Simulation summary

- NaVSi2O6 (space group C2/c): r2SCAN+U, at 300 K with vibrations atomic volume 10.8 Å^3/atom [experiment: volume 10.67 Å³/atom (296 K, diffraction)]
- cubic Y2O3 (space group Ia-3): r2SCANh atomic volume 14.9 Å^3/atom [experiment: volume 14.87 Å³/atom (diffraction)]
- iridium triantimonide (IrSb3) (space group Im-3): AM05 atomic volume 24.9 Å^3/atom [experiment: volume 24.76 Å³/atom (diffraction)]
- bismuth telluroiodide (BiTeI) (space group P3m1): optB88-vdW atomic volume 39.0 Å^3/atom
- YbTe (space group Fm-3m): r2SCAN0 atomic volume 32.5 Å^3/atom [experiment: volume 32.25 Å³/atom (diffraction)]
- FeOCl (space group Pmmn): r2SCAN+D3 atomic volume 16.3 Å^3/atom [experiment: volume 16.47 Å³/atom (diffraction)]
- Ge3NaP3 (space group Pmc21): HSE06 hybrid DFT atomic volume 22.9 Å^3/atom [experiment: volume 22.51 Å³/atom (93 K, diffraction)]
- chalcopyrite copper iron sulfide: PBE0 atomic volume 18.6 Å^3/atom [experiment: volume 18.22 Å³/atom (diffraction)]
- double perovskite Ba2MgWO6 (space group Fm-3m): BEEF-vdW atomic volume 13.8 Å^3/atom [experiment: volume 13.32 Å³/atom (diffraction)]
- S3TaTl (space group Pnma): r2SCAN+rVV10 atomic volume 23.0 Å^3/atom [experiment: volume 22.97 Å³/atom (diffraction)]
- Cu3SbSe3 (space group Pnma): r2SCAN0 atomic volume 21.0 Å^3/atom [experiment: volume 20.70 Å³/atom (diffraction)]
- B2 AuEr: DFT (PBE) atomic volume 22.7 Å^3/atom [experiment: volume 22.08 Å³/atom (diffraction)]
- Cl2NbS2 (space group C2/m): revPBE (remark: it relaxed far from the starting structure) atomic volume 32.8 Å^3/atom [experiment: volume 21.90 Å³/atom (diffraction)]
- Cs2Se8Sn3Zn (space group P212121): r2SCAN+D4 atomic volume 33.1 Å^3/atom [experiment: volume 32.44 Å³/atom (293 K, diffraction)]
- Rb4Ge(P2S6)2 (space group C2/c): optB88-vdW atomic volume 27.0 Å^3/atom [experiment: volume 27.35 Å³/atom (293 K, diffraction)]
- CaMg2 (space group P63/mmc): HSEsol atomic volume 28.1 Å^3/atom [experiment: volume 28.74 Å³/atom (293 K, diffraction)]
- anatase (titanium dioxide): DFT (PBE) atomic volume 11.7 Å^3/atom [experiment: volume 11.17 Å³/atom (diffraction)]
- AlC3Ta4 MAX phase: r2SCAN, at 300 K with vibrations atomic volume 12.9 Å^3/atom [experiment: volume 12.64 Å³/atom (293 K, diffraction)]
- α-tantalum hemicarbide (space group P-3m1): revPBE+D3 atomic volume 13.5 Å^3/atom [experiment: volume 13.77 Å³/atom (293 K, diffraction)]
- thallium tetrathiophosphate (Tl3PS4) (space group Pnma): DFT (PBEsol) atomic volume 26.0 Å^3/atom [experiment: volume 26.53 Å³/atom (diffraction)]
- Pd2MnSn (space group Fm-3m): MACE-MPA-0 (a learned potential that was trained on PBE), at its own relaxed structure and not DFT's atomic volume 16.5 Å^3/atom [experiment: volume 16.25 Å³/atom (diffraction)]
- Pd3Si (space group Pnma): r2SCAN+D4 atomic volume 14.4 Å^3/atom
- β-PbO2 (space group P42/mnm): HSE06 hybrid DFT atomic volume 13.8 Å^3/atom [experiment: volume 13.87 Å³/atom (diffraction)]
- orthorhombic praseodymium scandate: rev-vdW-DF2 atomic volume 13.1 Å^3/atom [experiment: volume 13.01 Å³/atom (298 K, diffraction)]
- cubic gadolinium oxide: HSE06+D3 atomic volume 15.3 Å^3/atom [experiment: volume 15.70 Å³/atom (diffraction)]
- La2S5Zr (space group Pnma): B3LYP atomic volume 23.2 Å^3/atom [experiment: volume 21.71 Å³/atom (100 K, diffraction)]
- NaP2S6Yb (space group P-1): SCAN atomic volume 22.3 Å^3/atom
- chalcopyrite copper indium diselenide (space group I-42d): DFT (PBEsol) atomic volume 24.1 Å^3/atom [experiment: volume 24.26 Å³/atom (diffraction)]
- cubic cesium tin chloride (space group Pm-3m): BLYP atomic volume 38.0 Å^3/atom [experiment: volume 33.35 Å³/atom (diffraction)]
- holmium orthoferrite (HoFeO3): r2SCANh atomic volume 11.0 Å^3/atom [experiment: volume 11.22 Å³/atom (diffraction)]
- Ir2Nd (space group Fd-3m): RPBE atomic volume 19.3 Å^3/atom [experiment: volume 18.33 Å³/atom (diffraction)]
- chalcopyrite zinc tin phosphide (space group I-42d): r2SCAN+D3 atomic volume 22.3 Å^3/atom